Computed values

Within OFR2, tetragonal AgMgSn2Sr (I-4m2, tetragonal) is found to have a volume of 25.7 Å³/atom.

tetragonal BaN2 (I4/mmm, tetragonal) was studied in GAM, where its volume equals 19.5 Å³/atom. Measurements on BaN2 (C2/c) find a volume of 18.37 Å³/atom (295 K, diffraction).

monoclinic O2Si (P21/c, monoclinic) (+1.5% biaxial strain parallel to (100)) was studied in PBEsol, where its volume equals 15.5 Å³/atom. Measurements on unstrained O2Si (P3121) find a volume of 12.58 Å³/atom (diffraction).

Within r²SCAN+SOC, monoclinic Ag2CdS3SiTe (Cm, monoclinic) is found to have a volume of 24.2 Å³/atom.

Within vdW-DF3-opt1, HfRuAl2 (F-43m) is found to have a volume of 15.6 Å³/atom.

Within PBEsol, CaFe2O4-type O4Sc2Sr is found to have a volume of 12.2 Å³/atom.

Within LDA, CuS (Pmmn) is found to have a volume of 15.3 Å³/atom. In experiments on CuS (P63/mmc), the volume is 16.82 Å³/atom (55 K, diffraction).

Within PET-OMat-S+D3(BJ) (machine-learned potential), tetragonal CaCu2GeTe4 (I-42m, tetragonal) (-0.8% biaxial strain parallel to (100)) is found to have a volume of 29.3 Å³/atom.

KLiBeTe2 (P3m1) was studied in vdW-DF3-opt2, where its volume equals 26.5 Å³/atom.

monoclinic B3GaN4 (Cm, monoclinic) was studied in PBEsol, where its volume equals 7.2 Å³/atom.

Within r²SCAN, tetragonal O4Pb2V (I4/mmm, tetragonal) is found to have a volume of 13.5 Å³/atom.

Within MACE-MPA-0 (machine-learned potential), orthorhombic GeMgO2S2Zn2 (Pmm2, orthorhombic) is found to have a volume of 18.8 Å³/atom.

Within PET-OMat-S (machine-learned potential), rhombohedral Cd3MgS2Se2 (R3m, rhombohedral) (+2% biaxial strain parallel to (0001)) is found to have a volume of 22.1 Å³/atom.

Within r²SCAN, Y2CN2O2 (P63/mmc) is found to have a volume of 13.9 Å³/atom.

AlBN2 (P-4m2) was studied in LAK, where its volume equals 8.1 Å³/atom.

Within optB88-vdW, monoclinic As2CdIn (P2/m, monoclinic) is found to have a volume of 25.6 Å³/atom.